Calculated properties

NiCuAl (Imm2), (010) surface, 5.0 Å film | r2SCAN meta-GGA (remark: doubtful: it includes the strain energy of another functional's geometry) | surface energy: 2.1 J/m²
Cu2InGaO4(11-20) slab (P-3m1), t_film = 7.8 Å | MACE-MPA-0 (machine-learned potential) | surface energy: 0.7 J/m²
Mg3Au(0001) slab (P63/mmc), t_film = 4.2 Å | DFT (PBEsol) | surface energy: 0.9 J/m²
CuPt-type InGaAs2(11-20) slab, t_film = 6.3 Å | r2SCAN meta-GGA (remark: doubtful: it includes the strain energy of another functional's geometry) | surface energy: 0.6 J/m²
In2Ga3As5(010) slab (Cm), t_film = 8.2 Å | r2SCAN meta-GGA | surface energy: 0.6 J/m²
PtCu(100) slab (C2/m), t_film = 10.6 Å | DFT-LDA (remark: doubtful: it includes the strain energy of another functional's geometry) | surface energy: 2.7 J/m²
IrPtCoAl3(110) slab (P4mm), t_film = 4.1 Å | DFT (PBE) (remark: doubtful: it includes the strain energy of another functional's geometry) | surface energy: 2.0 J/m²
Pb2SnS2Se (P3m1), (11-20) surface, 6.4 Å film | SevenNet-0 (machine-learned potential) | surface energy: 0.3 J/m²
rutile HfO2 (P42/mnm), (001) surface, 4.8 Å film | LAK (remark: doubtful: it includes the strain energy of another functional's geometry) | surface energy: 2.6 J/m²
Fe (Fm-3m), (110) surface, 8.4 Å film | DFT-LDA (remark: doubtful: it includes the strain energy of another functional's geometry) | surface energy: 3.9 J/m² [experimental value: Fe (Im-3m): mean surface energy 2.1 J/m² (generally measured just below the melting point)]
Pb2SnSe2Te (I4/mmm), (110) surface, 6.1 Å film | r2SCAN meta-GGA (remark: doubtful: it includes the strain energy of another functional's geometry) | surface energy: 0.2 J/m²
Hf2ZrCN(11-20) slab (R3m), t_film = 4.9 Å | SevenNet-0 (machine-learned potential) | surface energy: 2.1 J/m²
Na (P63/mmc), (0001) surface, 15.5 Å film | RPBE (remark: doubtful: it includes the strain energy of another functional's geometry) | surface energy: 0.2 J/m² [experimental value: Na (Im-3m): mean surface energy 0.234 J/m² (estimated from the liquid's surface energy at the melting point)]
BaSiN2(001) slab (Cmce), t_film = 7.6 Å | DFT (PBE) | surface energy: 1.3 J/m²
MoGeSi (Fdd2), (010) surface, 8.8 Å film | r²SCAN+rVV10 (remark: doubtful: it includes the strain energy of another functional's geometry) | surface energy: 1.8 J/m²
GaAl4Sb5(11-20) slab (R3m), t_film = 4.3 Å | MACE-MPA-0+D3(BJ) (machine-learned potential) | surface energy: 0.6 J/m²
sphalerite zinc(II) selenide(110) slab, t_film = 17.9 Å | MS2 (remark: doubtful: it includes the strain energy of another functional's geometry) | surface energy: 0.4 J/m² [experimental value: surface energy 0.6 J/m² ((110) face, fracture energy, fracture experiments)]
MgIr2Si(110) slab (Fm-3m), t_film = 6.3 Å | r2SCAN meta-GGA | surface energy: 1.6 J/m²
ilmenite-type nickel titanium oxide(0001) slab, t_film = 13.6 Å | PET-OMat-S (machine-learned potential) (remark: not the ground state) | surface energy: 1.8 J/m²
Nb3N5(001) slab (Cmcm), t_film = 5.2 Å | DFT-LDA (remark: doubtful: it includes the strain energy of another functional's geometry) | surface energy: 2.1 J/m²
Zn3S2Se (P3m1), (11-20) surface, 5.8 Å film | DFT (PBEsol) | surface energy: 0.5 J/m²
rock-salt magnesium sulphide(001) slab (Fm-3m), t_film = 7.8 Å | DFT (PBEsol) | surface energy: 0.5 J/m²
Fe4CoPt5(110) slab (P4/mmm), t_film = 3.8 Å | SevenNet-l3i5 (machine-learned potential) | surface energy: 1.1 J/m²
HfZrO4 (hafnium zirconate) (Pmmn), (010) facet, t_film = 3.6 Å | DFT (PBE) (remark: doubtful: it includes the strain energy of another functional's geometry) | surface energy: 0.9 J/m²